First-principles data

Q: What does DFT-r2SCAN give for La3NiGa10 [Pmmm]?
A: The mean atomic volume is 20.4 A^3/atom.

Q: What does r2SCAN+U+rVV10 give for Ni2CoBr6 [C2/m]?
A: The mean atomic volume is 24.0 A^3/atom.

Q: What does r2SCAN+rVV10 give for Sr2LaInSe4 [P2/m]?
A: The mean atomic volume is 30.4 A^3/atom.

Task: estimate the DFT-r2SCAN result for Ga₂Li₂GeS₆ [Fdd2].
Answer: mean atomic volume 21.8 A^3/atom

Task: estimate the r2SCAN+rVV10 result for C2H6ClCuN7 [P21/c].
Answer: mean atomic volume 10.3 A^3/atom
Measurements on it find a volume of 11.24 Å³/atom (293 K, diffraction).

Task: estimate the DFT-r2SCAN result for NiMg₁₁Y [C2/m].
Answer: mean atomic volume 21.9 A^3/atom

Q: What does DFT-r2SCAN give for Al₂Ir₂Ba [P4/nmm]?
A: The mean atomic volume is 20.1 A^3/atom.

Q: What does DFT-r2SCAN give for GaZnRuNi [Pmmm]?
A: The mean atomic volume is 12.7 A^3/atom.

Q: What does r2SCAN+U+rVV10 give for In₃MnRb₃Br₈ [R3̄m]?
A: The mean atomic volume is 38.7 A^3/atom.

Task: estimate the DFT-r2SCAN result for Pt₆Pd₂La₂Sb [Amm2].
Answer: mean atomic volume 19.9 A^3/atom

Q: What does r2SCAN+rVV10 give for NpPr₂Cs₂Se₆ [C2/m]?
A: The mean atomic volume is 36.7 A^3/atom.

Task: estimate the r2SCAN+rVV10 result for Bi₃La₅Br [P6₃/mcm].
Answer: mean atomic volume 31.3 A^3/atom
As measured, Bi3La5Br (P63/mcm) has a volume of 31.03 Å³/atom (diffraction).

Q: What does r2SCAN+rVV10 give for Ga₃InK₂I₆ [C2/m]?
A: The mean atomic volume is 38.5 A^3/atom.

Task: estimate the r2SCAN+U result for Ca2Mn(AsO4)2·2H2O [P-1].
Answer: mean atomic volume 10.8 A^3/atom

Task: estimate the DFT-r2SCAN result for Sn₃In₃Au₄ [P3m1].
Answer: mean atomic volume 23.6 A^3/atom

Task: estimate the r2SCAN+rVV10 result for C₁₄H₁₂N₂O [P1̄].
Answer: mean atomic volume 9.0 A^3/atom

Q: What does DFT-r2SCAN give for Zn₃PdRh₂ [Cmmm]?
A: The mean atomic volume is 13.5 A^3/atom.

Q: What does DFT-r2SCAN give for Cu₃LaS₃ [P3̄1m]?
A: The mean atomic volume is 18.8 A^3/atom.

Q: What does DFT-r2SCAN give for YLa₂CaS₄ [P2/m]?
A: The mean atomic volume is 23.7 A^3/atom.

Task: estimate the r2SCAN+rVV10 result for C₉H₇ClO₂ [P2₁/c].
Answer: mean atomic volume 9.4 A^3/atom

Task: estimate the r2SCAN+rVV10 result for PdNiTe₄ [P2/m].
Answer: mean atomic volume 23.6 A^3/atom

Q: What does DFT-r2SCAN give for LuCuSeS [P3m1]?
A: The mean atomic volume is 21.0 A^3/atom.

Q: What does DFT-r2SCAN give for Hf2Pt9Zn [P4/mmm]?
A: The mean atomic volume is 15.6 A^3/atom.

Task: estimate the DFT-r2SCAN result for MgCuP₂O₇ [P2₁/c].
Answer: mean atomic volume 10.8 A^3/atom

Q: What does DFT-r2SCAN give for SnAuV₆ [Amm2]?
A: The mean atomic volume is 15.2 A^3/atom.

Q: What does r2SCAN+rVV10 give for C₂H₇BF₄N₄O [P2₁/c]?
A: The mean atomic volume is 8.7 A^3/atom.
Experimentally, it has a volume of 9.11 Å³/atom (120 K, diffraction).

Task: estimate the r2SCAN+rVV10 result for C₂₀H₁₄ClFeNO₂ [P1̄].
Answer: mean atomic volume 9.8 A^3/atom

Task: estimate the DFT-r2SCAN result for Ga₄Ir₅Mn [P4/mmm].
Answer: mean atomic volume 13.9 A^3/atom

Task: estimate the DFT-r2SCAN result for SrNi4Si4 [P42/nmc].
Answer: mean atomic volume 14.1 A^3/atom

Task: estimate the r2SCAN+rVV10 result for PuY₂Rb₃Te₆ [C2/m].
Answer: mean atomic volume 37.4 A^3/atom

Q: What does DFT-r2SCAN give for Ru₂LaAsP [I4mm]?
A: The mean atomic volume is 18.4 A^3/atom.

Q: What does DFT-r2SCAN give for Y2ScNi [Imm2]?
A: The mean atomic volume is 24.1 A^3/atom.